{"compound": "Fe", "space_group": "Fm-3m", "method": "DFT-LDA", "remark": "doubtful", "incompressibility [GPa]": 351, "experiment": "Fe (Im-3m): bulk modulus = 170 GPa (293 K)"}
{"compound": "BiScSeTe2", "space_group": "R3m", "method": "PET-MAD-S 1.6+D3(BJ) (machine-learned potential)", "incompressibility [GPa]": 38}
{"compound": "AuCu3-type YIn3", "space_group": "Pm-3m", "method": "GGA-PBEsol", "incompressibility [GPa]": 64}
{"compound": "SSe3Te2Zn6", "space_group": "P3m1", "method": "PET-OMat-S (machine-learned potential)", "incompressibility [GPa]": 51}
{"compound": "intermetallic CoFe", "space_group": "Pm-3m", "method": "r²SCAN", "incompressibility [GPa]": 197, "experiment": "bulk modulus = 188 GPa (300 K)"}
{"compound": "Al2AsP", "space_group": "P3m1", "method": "PET-MAD-S 1.6 (machine-learned potential)", "incompressibility [GPa]": 74}
{"compound": "lutetium gallium aluminum oxide Lu2GaAlO6", "space_group": "R3", "method": "GGA-PBEsol", "incompressibility [GPa]": 187}
{"compound": "magnesium zinc oxide Mg5Zn2O7", "space_group": "I4/mmm", "method": "GGA-PBE", "incompressibility [GPa]": 156}
{"compound": "Ba2Te3", "space_group": "I41md", "method": "MACE-MPA-0 (machine-learned potential)", "incompressibility [GPa]": 28}
{"compound": "LiInW2O8", "space_group": "P2", "method": "PET-OMAD-S+D3(BJ) (machine-learned potential)", "incompressibility [GPa]": 117}
{"compound": "Be2BiI", "space_group": "P3m1", "method": "r²SCAN+D3(BJ)", "incompressibility [GPa]": 26}
{"compound": "cesium cadmium mercury fluoride Cs2CdHgF6", "space_group": "Fm-3m", "method": "GGA-PBE", "incompressibility [GPa]": 51}
{"compound": "yttrium scandium indium nitride YSc2In2N5", "space_group": "Immm", "method": "GGA-PBE", "incompressibility [GPa]": 170}
{"compound": "In2PAs", "space_group": "P-4m2", "method": "DFT-LDA", "incompressibility [GPa]": 62}
{"compound": "B2 AgMg", "space_group": "Pm-3m", "method": "GGA-PBE", "incompressibility [GPa]": 64, "experiment": "bulk modulus = 66.2 GPa (single crystal, 250 K, adiabatic)"}
{"compound": "intermetallic Cu2SnBi", "space_group": "P-6m2", "method": "PET-OMat-S (machine-learned potential)", "incompressibility [GPa]": 73}
{"compound": "intermetallic Ni3AuIn2", "space_group": "P-3m1", "method": "MACE-MPA-0 (machine-learned potential)", "incompressibility [GPa]": 135}
{"compound": "hafnium niobium nitride HfNbN2", "space_group": "Ama2", "method": "PET-MAD-S 1.6 (machine-learned potential)", "incompressibility [GPa]": 231}
{"compound": "BeHgZn2Te4", "space_group": "C2", "method": "PET-OMat-S+D3(BJ) (machine-learned potential)", "incompressibility [GPa]": 49}
{"compound": "intermetallic RhAg2Cu2Al5", "space_group": "Cm", "method": "SevenNet-l3i5 (machine-learned potential)", "incompressibility [GPa]": 109}
{"compound": "galena (PbS)", "space_group": "Fm-3m", "method": "GGA-PBE", "incompressibility [GPa]": 53, "experiment": "bulk modulus = 52.8 GPa"}
{"compound": "AsB", "space_group": "P-6m2", "method": "GFN1-xTB (tight binding)", "incompressibility [GPa]": 74, "experiment": "AsB (zinc blende, F-43m): bulk modulus = 148 GPa"}
{"compound": "Cd4Se3Sn2Te3", "space_group": "Cm", "method": "MACE-MPA-0 (machine-learned potential)", "incompressibility [GPa]": 28}
{"compound": "Zr2TaC", "space_group": "P63/mmc", "method": "PET-OMat-S (machine-learned potential)", "incompressibility [GPa]": 148}